Q: What does DFT-PBEsol give for the (100) surface of Sr2GaSbO6 (I4/m) (11.0 Å film)?
A: The ionisation energy is 6.06 eV.

Task: estimate the DFT-PBE result for zinc-blende InN.
Answer: longitudinal wave velocity of the polycrystalline aggregate 5.352 km s⁻¹, polycrystalline shear wave velocity 2.788 km s⁻¹ and θ_D from the mean sound velocity 368.0 K
Experimentally, InN (P63mc) has a Debye temperature of 660 K (298 K).

Task: estimate the DFT (LDA) result for a 2D form of orthorhombic Ge₂SSe (Pmc2₁) (4-layer) (remark: doubtful).
Answer: ionisation energy 4.54 eV
Measurements on Ge2SSe (alloy, Pnma) find an ionisation energy of 5.6 eV (XPS).

Q: What does r2SCAN+rVV10 give for Mg_Li in cubic CsLiMoO₄ (1 out of 4)?
A: The maximum local spin moment is 0.107 μB.

Q: What does DFT-PBEsol give for tetragonal YScInN₃(110) (I4mm) (7.0 Å slab)?
A: The mean nearest-neighbor separation is 2.234 Å, the extent of the slab's atomic coordinates along the surface normal is 4.786 Å and the smallest interatomic separation is 2.145 Å.

Task: estimate the rev-vdW-DF2 result for Y2InGa3N6 (P31m) (remark: doubtful).
Answer: hole effective mass (harmonic mean over directions) 4.308 m₀

Task: estimate the DFT-PBEsol result for tetragonal Fe₂Co₃ (I4/mmm).
Answer: magnetization M 2.11 μ_B/atom

Task: estimate the r2SCAN+D4 result for the (10-10) surface of Na2ThF6 (P-62m) (20.7 Å film) (remark: doubtful: it includes the strain energy of another functional's geometry).
Answer: E_surf 0.39 J/m2

Q: What does DFT (r2SCAN) give for orthorhombic Ti₂VMoN₂(100) (Imm2) (8.0 Å slab)?
A: The E_surf is 2.00 J/m2.

Q: What does LDA (VWN) give for a 2D form of trigonal WSSe (P-3m1) (1-layer)?
A: The theoretical bandgap is 1.77 eV.
Experimentally, WSSe (P3m1) has an optical gap of 1.89 eV (film, 1 layer, 4 K, reflectance contrast and photoluminescence).

Q: What does DFT (r2SCAN) give for rhombohedral AuAg₃In (R3m) (+1.5% biaxial strain in the (0001) plane)?
A: The density of electronic states g(E) within roughly 0.4 eV on either side of the Fermi level is 0.302 states/eV per atom.

Q: What does optB88-vdW give for the (11-20) surface of LiGaSe2 (R3m) (10.1 Å film)?
A: The ionisation energy is 5.65 eV.

Task: estimate the BLYP result for B2 NiMn.
Answer: magnetization M 2.14 μ_B/atom

Task: estimate the vdW-DF-C09 result for orthorhombic FeAlF₅(100) (Immm) (7.2 Å slab) (remark: doubtful: the gap is so narrow that the bands may be crossed or inverted).
Answer: theoretical bandgap 0.06 eV

Q: What does hybrid DFT (HSE06) give for orthorhombic GdLuO₃ (Pnma)?
A: The theoretical bandgap is 5.84 eV.

Q: What does DFT (r2SCAN) give for V_Pd× in monoclinic CoPdTe₄ (P2/m) (vs. pure elements, 24 atoms/cell) (remark: doubtful: it includes the strain energy of another functional's geometry)?
A: The E_form is 1.54 eV.

Q: What does DFT-PBE give for Ge_Si in trigonal TaSi₂ (P3₂12) (1 out of 18)?
A: The density of electronic states g(E) within roughly 0.4 eV on either side of the Fermi level is 0.300 states/eV per atom.

Task: estimate the DFT-PBEsol result for orthorhombic CoB(010) (Cmcm) (14.3 Å slab).
Answer: density of electronic states g(E) within roughly 0.2 eV on either side of the Fermi level 0.494 states/eV per atom

Task: estimate the DFT (LDA) result for cubic Tl₂WCl₆(111) (Fm-3m) (5.8 Å slab).
Answer: density of electronic states g(E) within roughly 0.2 eV on either side of the Fermi level 1.229 states/eV per atom

Task: estimate the WC result for tetragonal Ca₂ZrRuO₆ (I4/m).
Answer: density of electronic states g(E) within roughly 0.4 eV on either side of the Fermi level 0.291 states/eV per atom, spin polarisation near the Fermi level -66.20 % and maximum local spin moment 1.343 μB

Q: What does r2SCAN+SOC give for V_S× (site 1 of 3) in a sheet of Sn₂PtS₃Se₃ (vs. pure elements, 27 atoms/cell) (remark: doubtful: it includes the strain energy of another functional's geometry)?
A: The E_form is 2.03 eV.

Q: What does DFT-PBEsol give for hexagonal Y₂ScAlO₆(11-20) (P-6m2) (3.5 Å slab)?
A: The E_surf is 1.04 J/m2.

Q: What does DFT (LDA) give for trigonal TlGaPAs(11-20) (P3m1) (8.2 Å slab)?
A: The electron affinity is 4.23 eV.

Task: estimate the DFT (LDA) result for orthorhombic C (Fmmm).
Answer: average volume per atom 8.7 Å³/atom
In experiments on it, the volume is 8.74 Å³/atom (diffraction).